Calculated properties

ordered Sc$_{0.5}$In$_{0.5}$N [P3m1, No. 156], +1.2% isotropic strain within the (0001) plane / GW (G0W0@PBE) / calculated band gap: 2.09 eV
KNa2Sb [Fm-3m] / GW (G0W0@PBE) / calculated band gap: 1.59 eV [experimental value: band gap = 1.0 eV (cubic, AlCu2Mn type, p-type)]
CuAl [P3m1, No. 156] / PBEsol / calculated band gap: 0.00 eV [experimental value: CuAl (body-centered orthorhombic): band gap = 0 eV (metallic, no gap)]
coloradoite (mercuric telluride), constrained to the CdTe lattice / PBEsol / calculated band gap: 0.00 eV [experimental value: unstrained HgTe (F-43m): band gap = 0 eV (a semimetal, at an unstated temperature)]
NaAlSi [F$\bar{4}$3m, No. 216] / PBEsol / calculated band gap: 0.33 eV [experimental value: NaAlSi (P4/nmm): band gap = 0 eV (a metal, no gap)]
cooperite (platinum monosulfide), uniaxial strain ∥ [001]: -1.5% / PBEsol+SOC / calculated band gap: 0.35 eV [experimental value: PtS (tetragonal, B17, P42/mmc): band gap = 0.64 eV (polycrystal, thermal gap, p-type)]
SrGaSnH [P3m1, No. 156] / PBEsol / calculated band gap: 0.44 eV
antifluorite lithium selenide, at a pressure of 3 GPa / GW (G0W0@PBE) / calculated band gap: 4.32 eV
HgZn2Se2Te [P3m1] / PBE0 / calculated band gap: 1.63 eV
K$_{2}$Pt [Fm$\bar{3}$m, No. 225] / GW (G0W0@PBE) / calculated band gap: 2.45 eV
zinc(II) selenide / HSEsol / calculated band gap: 2.38 eV [experimental value: band gap = 2.58 eV (298 K, direct)]
ZrSiC2 [R3m], at 5 GPa / LDA / calculated band gap: 0.89 eV